First-principles data

At the HSE06 level, bismuth niobate (BiNbO4) (space group C2/c, No. 15) ((001) in-plane biaxial strain of +2%) shows a calculated lowest direct bandgap of 4.057 eV. In the lab, unstrained BiNbO4 (P-1) shows a band gap of 3.36 eV (powder, diffuse reflectance). At the PET-OMat-S (machine-learned potential) level, La2Ir2Ni (space group Immm, No. 71) (remark: without LO-TO splitting) shows a maximum zone-center phonon frequency (no LO-TO splitting) of 225 cm⁻¹. According to HSE06, Ga2Al5As2Sb5 (space group R3m, No. 160) (uniaxially strained by +2.4% along [0001], zero transverse strain) (remark: without LO-TO splitting) has a maximum zone-center phonon frequency (no LO-TO splitting) of 352 cm⁻¹. At the PBEsol level, Hg4CdSe2Te3 (space group Imm2, No. 44) ((010) in-plane biaxial strain of -1%) shows a mean atomic volume of 31.7 Å³ per atom. At the PBEsol level, Cd2Be2S3Se (space group R3m) shows a mean atomic volume of 19.9 Å³ per atom. At the PBEsol+D3 level, Mg3Hg4S5Se2 (space group R3m, No. 160) shows an enthalpy of formation of -0.84 eV atom⁻¹. According to PBEsol, KScS2 (space group P-3m1, No. 164) has a static dielectric constant ε_0 of 14.6. According to HSE06, Cu2PtAl3 (space group Cmmm, No. 65) has a calculated band gap of 0.00 eV. According to PBEsol, Al2S2Se (space group I4_1md, No. 109) has an elastic stiffness constant C13 of 13.25 GPa, an elastic stiffness constant C33 of 49.62 GPa, an elastic stiffness constant C44 of 21.13 GPa, a VRH Poisson's ratio of 0.225, a polycrystalline longitudinal elastic wave velocity v_l of 4.492 km/s and a v_t (polycrystal) of 2.678 km/s. At the LDA level, Cs2AgCl7 (space group I4/mmm, No. 139) (ε_[001] = +2.4%, uniaxial) shows a mean atomic volume of 27.7 Å³ per atom. According to r2SCAN, CuPd2Sn (space group Fm-3m, No. 225) (same cell size and shape as HfPd2Sn) has a mean NN distance of 2.840 angstrom and an average distance from the Cu site to its 8 nearest neighbors of 2.840 angstrom. According to PBEsol, HfZrTi2N4 (space group Pmm2, No. 25) has an average DOS within approximately ±0.2 eV of the Fermi level of 0.271 states/eV per atom, a Hill-averaged shear modulus G_H of 155.0 GPa, a modulus of elasticity (Hill average) of 391.7 GPa, a VRH Poisson's ratio of 0.263, a polycrystalline longitudinal elastic wave velocity v_l of 7.600 km/s and a v_t (polycrystal) of 4.308 km/s. At the r2SCAN level, K3Na3O2S (space group Cm, No. 8) shows an enthalpy of formation of -1.21 eV atom⁻¹. At the PBEsol level, Sr2PdSe (space group R-3m, No. 166) shows a mean atomic volume of 29.4 Å³ per atom. According to optB86b-vdW, TaRh2Al3 (space group P4/mmm, No. 123) has a mean atomic volume of 14.4 Å³ per atom. At the rVV10 level, Mg2BrI3 (space group Pm) (+1.5% uniaxial strain along [010]) shows a strain energy per atom of 0.897 meV/atom and a σ (uniaxial, tension positive) of 0.593 GPa. According to PBEsol, strontium hexafluorogermanate (SrGeF6) (space group Fm-3m, No. 225) has a lowest optical phonon frequency at Γ (imaginary shown as negative) of -30.29 cm⁻¹, a mean high-frequency relative permittivity of 1.866, an orientationally averaged refractive index in the long-wavelength limit of 1.366 and an optical birefringence (extraordinary minus ordinary) of 0.000. According to r2SCAN, NaCl-type indium monotelluride has an average DOS within approximately ±0.2 eV of the Fermi level of 0.480 states/eV per atom and a mean carrier speed at the Fermi energy of 9.460 10⁵ m/s. At the CAM-B3LYP level, YGaN2 (space group P-4m2) (+1% uniaxial strain along [100], other dimensions held) shows a calculated band gap of 4.56 eV. According to N12, CuCoS2 (space group P2_1/m, No. 11) has a mean atomic volume of 15.5 Å³ per atom. At the r2SCAN level, NaSrIrH6 (space group F-43m, No. 216) shows a mean atomic volume of 11.5 Å³ per atom. At the rVV10 level, Zr2PtS3Se3 (space group P3m1, No. 156) (remark: doubtful: the gap is so narrow that the bands may be inverted) shows a m_h* (harmonic average over directions) of 0.657 mₑ. At the r2SCAN level, Sr2AgSn (space group C2, No. 5) shows a unit-cell edge length a of 4.372 angstrom, a b of 12.33 angstrom, a c-axis lattice parameter of 4.958 angstrom, a density ρ of 4.991 g/cc, a mean NN distance of 3.188 angstrom and a mean interatomic distance between tin and its 2 nearest neighbouring atoms of 2.989 angstrom. According to PET-MAD-S 1.6 (machine-learned potential), Rh6Al2B (space group Fm-3m, No. 225) has a mean atomic volume of 13.1 Å³ per atom. At the SOGGA level, SrAuGe3 (space group I4mm) (remark: without LO-TO splitting) shows a maximum zone-center phonon frequency (no LO-TO splitting) of 217 cm⁻¹. According to LDA, ZnSiSe3 (space group R-3, No. 148) (remark: doubtful: it relaxed to a cell whose proportions differ from the given one's by over 8%) has a K_0 of 62 GPa. At the SevenNet-l3i5 (machine-learned potential) level, SrSnS3 (space group C2/m, No. 12) shows an enthalpy of formation of -0.99 eV atom⁻¹. At the SevenNet-0 (machine-learned potential) level, chalcopyrite silver indium sulfide (ε_[100] = +2%, uniaxial) (remark: without LO-TO splitting) shows a maximum zone-center phonon frequency (no LO-TO splitting) of 291 cm⁻¹. At the HSEsol level, BaSrCd4N4 (space group C2/m) shows a calculated band gap of 0.60 eV. According to HSE06, MgZnZr2Bi2 (space group Imma, No. 74) has a calculated band gap of 0.00 eV. According to BLYP, NbPt2 (space group I4/mmm, No. 139) has a mean atomic volume of 17.4 Å³ per atom. Measurements on NbPt2 (Immm) find a volume of 15.60 Å³/atom (diffraction). According to HSE06, GaAl6Sb7 (space group I-4m2, No. 119) has a calculated band gap of 1.55 eV.